Computed values

| compound | space group | system | measured | method | remark | volume per atom [A^3/atom] |
|---|---|---|---|---|---|---|
| vanadium nickel phosphide VNiP | F-43m | - | - | SevenNet-l3i5 (machine-learned potential) | - | 13.1 |
| lithium manganese gallium oxide Li3Mn2GaO6 | C2/m | - | - | PBE+U | - | 9.5 |
| hafnium zirconium titanium nitride Hf2ZrTiN4 | Cm | +1.5% isotropic strain within the (010) plane | - | GGA-PBEsol | - | 11.2 |
| Ga5Al2PAs6 | R3m | - | - | GGA-PBEsol | - | 22.4 |
| ZnGe4S5 | I4/mmm | - | - | vdW-DF-C09 | - | 19.1 |
| ZnTe | F-43m | - | volume 28.22 Å³/atom (diffraction) | CHGNet 0.3.0 (machine-learned potential) | - | 29.7 |
| Sc2Te2Se | I-4m2 | - | - | DFT-LDA | - | 27.8 |
| cesium barium lead chloride Cs2BaPbCl6 | P4/mmm | - | - | PET-OMAD-S (machine-learned potential) | - | 38.7 |
| indium gallium aluminum nitride InGa3AlN5 | Cm | +1% [100] uniaxial strain | - | GFN1-xTB (tight binding) | - | 13.6 |
| indium aluminum carbide InAl3C3 | P-6m2 | +0.75% [1-100] uniaxial strain | - | GGA-PBEsol | - | 13.6 |
| Pb2GaBiO6 | P4/mmm | - | - | PET-OMat-S (machine-learned potential) | - | 14.1 |
| Ca-Mg-Tl compound Ca6MgTl | R-3m | -3% isotropic strain within the (0001) plane | - | GGA-PBEsol | - | 31.6 |
| ordered GaTe0.5Se0.5 | P-3m1 | -2.4% [0001] uniaxial strain | - | PBE+D3(BJ) | - | 26.7 |
| Pt-Cu compound PtCu3 | Pm-3m | - | - | GGA-PBEsol | - | 12.3 |
| Ti5NbC3N3 | P3m1 | -3% [1-100] uniaxial strain | - | MACE-MPA-0 (machine-learned potential) | - | 9.9 |
| titanium niobium aluminum carbide Ti3Nb3Al2C4 | P3m1 | - | - | r²SCAN | - | 13.1 |
| GeSi3O8 | C2 | -1% biaxial strain in the (001) plane | - | GGA-PBEsol | - | 14.4 |
| Mn-Fe-Co-Ni compound MnFe2Co8Ni | Cmm2 | -1.2% isotropic strain within the (001) plane | - | MEAM (force field) | - | 11.2 |
| titanium niobium nitride TiNb2N3 | C2/m | -3.6% isotropic strain within the (001) plane | - | GGA-PBE | - | 10.0 |
| gallium aluminum nitride Ga5AlN6 | P3m1 | - | - | GGA-PBE | - | 11.6 |
| Ga4TeSe2S | Cm | -1.2% isotropic strain within the (001) plane | - | DFT-LDA | - | 21.7 |
| 2H-gallium(III) phosphide | - | - | GaP (F-43m): volume 20.24 Å³/atom (diffraction) | GGA-PBEsol | - | 20.1 |
| CdZnS2 | F-43m | - | - | DFT-LDA | - | 21.5 |
| Ta2C | P-31m | - | Ta2C (P-3m1): volume 13.77 Å³/atom (293 K, diffraction) | MACE-MPA-0 (machine-learned potential) | - | 13.9 |
| strontium zirconium niobium oxide Sr2ZrNbO6 | Amm2 | pressure: 2 GPa | - | RPBE | - | 14.1 |
| anti-CdCl2-type caesium oxide | - | - | volume 33.10 Å³/atom (diffraction) | PET-MAD-S 1.6 (machine-learned potential) | doubtful: it relaxed to a cell whose proportions differ from the given one's by over 8% | 32.8 |
| ordered Sb2Se0.5S0.5 | P-3m1 | - | - | r2SCAN+D3(BJ) | - | 27.2 |
| ordered Sc0.5In0.5N | P3m1 | -0.75% isotropic strain within the (0001) plane | - | GGA-PBE | - | 15.3 |
| zirconium tungsten titanium silicide ZrW2TiSi4 | Pmm2 | - | - | PET-OMAD-S (machine-learned potential) | - | 15.5 |
| Mo-Ag compound MoAg | Cmmm | -1.5% [100] uniaxial strain | - | GGA-PBEsol | - | 15.8 |
| RbKCa2F6 | Fm-3m | +2% uniaxial strain along [001] | - | PET-OMat-S (machine-learned potential) | - | 18.5 |
| boron arsenide (BAs) | P-6m2 | - | BAs (F-43m): volume 13.63 Å³/atom (diffraction) | GFN1-xTB (tight binding) | - | 17.3 |